Computed values

orthorhombic Ga4N2AsSb (Pmm2, no. 25) was studied in WC, where its near-Fermi-level density of states (DOS, window half-width ≈ 0.4 eV) equals 0.188 states/eV per atom.

Within HSE, Ca3Pb6BiSb2 (C2/m) (on the lattice of Ca3In6BiSb2) is found to have a near-Fermi-level density of states (DOS, window half-width ≈ 0.4 eV) of 0.426 states/eV per atom.

tetragonal AuAsO4 (I-4, no. 82) was studied in GGA-PBEsol (remark: doubtful: two programs disagree under PBEsol), where its ΔHf equals -0.7 eV atom⁻¹.

Within GGA-PBEsol, MgZn2S2Te (Imm2) is found to have an electron effective mass m* of 0.16 m0.

Within PET-MAD-S 1.6 (machine-learned potential), triclinic Cd2Zn4Se4STe (P1, no. 1) is found to have an isotropic shear modulus μ (Hill approximation) of 22.29 GPa, a Young's modulus (Voigt–Reuss–Hill average) of 58.93 GPa, a ν (Hill average) of 0.322, a longitudinal wave velocity of the polycrystalline aggregate of 3.991 km s⁻¹, a polycrystalline transverse sound velocity of 2.046 km s⁻¹ and a θD from elastic constants of 233.4 K.

Within GGA-PBEsol, monoclinic LiO (C2/m, no. 12) (-3.6% uniaxial deformation along [010], cell otherwise fixed) is found to have a strain-induced change in total energy of 5.538 meV per atom and a uniaxial normal stress (compression negative) of -4.835 GPa.

Within HSE03, tetragonal AgPt2Zn (I-4m2, no. 119) (same cell size and shape as RhPt2Zn) is found to have a calculated bandgap energy of 0.0 eV.

Within rVV10, trigonal ZrReSeTe3 (P3m1, no. 156) (remark: without LO-TO splitting) is found to have a highest Γ-point phonon frequency of 241 1/cm.

cubic Cs3SeO4H (P-43m, no. 215) was studied in HSE, where its calculated bandgap energy equals 3.2 eV.

Within r²SCAN+rVV10, rhombohedral GeSiC2 (R3m, no. 160) (under 10 GPa pressure) is found to have an average volume per atom of 11 Å3/atom.

Measurements on MgSO4 (Cmcm) find a volume of 11.03 Å³/atom (300 K, diffraction). Within r²SCAN, alpha-MgSO4 is found to have an average volume per atom of 11 Å3/atom.

Within MS0, tetragonal Li3AgBr2 (I4/mmm, no. 139) (remark: doubtful: the gap is so narrow that the bands may be inverted) is found to have an electron effective mass m* of 0.06 m0.

orthorhombic ZnBiInS4 (Imma, no. 74) was studied in PET-MAD-S 1.6+D3(BJ) (machine-learned potential), where its wavenumber of the lowest-lying optical phonon at the Brillouin zone centre (negative if imaginary) equals 31.70 1/cm, its average lattice thermal conductivity at 300 K equals 2.684 W/mK and its directionally averaged lattice thermal conductivity at 300 K without isotope scattering equals 2.689 W/mK.

Within HSE, orthorhombic VRu2 (Immm, no. 71) (same cell size and shape as VNi2) (remark: without LO-TO splitting) is found to have a highest Γ-point phonon frequency of 348 1/cm.

hexagonal BaTiAs2 (P63/mmc, no. 194) (ε_biax = +3.6% in the (0001) plane, all other strains zero) was studied in MS2, where its near-Fermi-level density of states (DOS, window half-width ≈ 0.2 eV) equals 0.260 states/eV per atom.

rhombohedral RbMgZnBO3Br2 (R3, no. 146) was studied in PBE0 (remark: without LO-TO splitting), where its highest Γ-point phonon frequency equals 1277 1/cm.